Simulation summary

TiMoCo₂Si₂ (space group Pmc2₁, No. 26), under an applied pressure of 16 GPa; PBEsol; average volume per atom: 11.7 Å³/atom
wurtzite magnesium telluride; vdW-DF-cx; average volume per atom: 33.7 Å³/atom [measured: volume = 32.42 Å³/atom (diffraction)]
ordered Sn₀.₅Si₀.₅O₂ (space group P2₁, No. 4); MACE-MPA-0 (machine-learned potential); average volume per atom: 18.7 Å³/atom
sulfur (space group P3₁21, No. 152); SevenNet-l3i5 (machine-learned potential) (remark: doubtful: it relaxed to a cell whose proportions differ from the given one's by over 8%); average volume per atom: 31.6 Å³/atom [measured: S (Fddd): volume = 25.52 Å³/atom (diffraction)]
ordered CdSe₀.₅Te₀.₅ (space group P3m1, No. 156), (0001) biaxial strain, ε = +1.6%; PBE+D3(BJ); average volume per atom: 32.3 Å³/atom
CuInS2 (space group P3m1); LDA; average volume per atom: 20.4 Å³/atom [measured: CuInS2 (I-42d): volume = 21.20 Å³/atom (diffraction)]
yttrium scandate (space group P6₃/mmc, No. 194); SevenNet-0 (machine-learned potential); average volume per atom: 13.9 Å³/atom
magnesium metastannate (space group R32, No. 155), -2.4% strain applied along the [11-20] axis; rigid-ion Morse (force field); average volume per atom: 11.3 Å³/atom
GaSnTe₂ (space group P4/mmm, No. 123); PBEsol; average volume per atom: 28.0 Å³/atom
LuGaAl₂O₆ (space group R3, No. 146), (10-10) biaxial strain, ε = +1.2%; CHGNet 0.3.0 (machine-learned potential); average volume per atom: 10.3 Å³/atom
Na₃Li₃CdBr₈ (space group C2/m, No. 12), (100) biaxial strain, ε = -1.5%; PBEsol; average volume per atom: 24.2 Å³/atom
ordered MnTe₀.₅Se₀.₅ (space group R-3m, No. 166); PET-OMat-S (machine-learned potential); average volume per atom: 21.6 Å³/atom
SbFeO₂S (space group Pmm2, No. 25); rev-vdW-DF2; average volume per atom: 15.0 Å³/atom
Pb₂HfSnO₆ (space group I4mm, No. 107), under an applied pressure of 4 GPa; PBEsol; average volume per atom: 13.6 Å³/atom
PdInSn₂ (space group P-3m1, No. 164); PBEsol; average volume per atom: 23.5 Å³/atom
CoCu (space group P2/m, No. 10); EAM (force field); average volume per atom: 11.4 Å³/atom
VHfCN (space group P4/mmm, No. 123); MACE-MPA-0 (machine-learned potential); average volume per atom: 10.8 Å³/atom
In₂Al₂N₃As (space group Cm, No. 8), +1.2% strain applied along the [010] axis; LDA; average volume per atom: 15.0 Å³/atom
MgCu2SiSe4 (space group Pmn21), -3% uniaxial strain along [100]; PET-OMat-S (machine-learned potential); average volume per atom: 22.2 Å³/atom [measured: unstrained MgCu2SiSe4 (Pmn21): volume = 21.98 Å³/atom (293 K, diffraction)]
Sn₅Cd₃O₈ (space group Cm, No. 8); rVV10; average volume per atom: 18.4 Å³/atom
NbMo (space group Cmmm); PBE; average volume per atom: 16.8 Å³/atom
natrite (sodium carbonate), (001) biaxial strain, ε = -0.75%; PBEsol; average volume per atom: 11.4 Å³/atom [measured: unstrained Na2CO3 (C2/m): volume = 11.56 Å³/atom (295 K, diffraction)]
MnFe6Pt2Pd (space group P4mm), +0.5% uniaxial strain along [001]; SevenNet-l3i5 (machine-learned potential) (remark: doubtful: it relaxed to a cell whose proportions differ from the given one's by over 8%); average volume per atom: 12.7 Å³/atom
CdSn5O6 (space group Pmm2), -4.5% biaxial strain in the (001) plane; PBE+D3(BJ); average volume per atom: 16.0 Å³/atom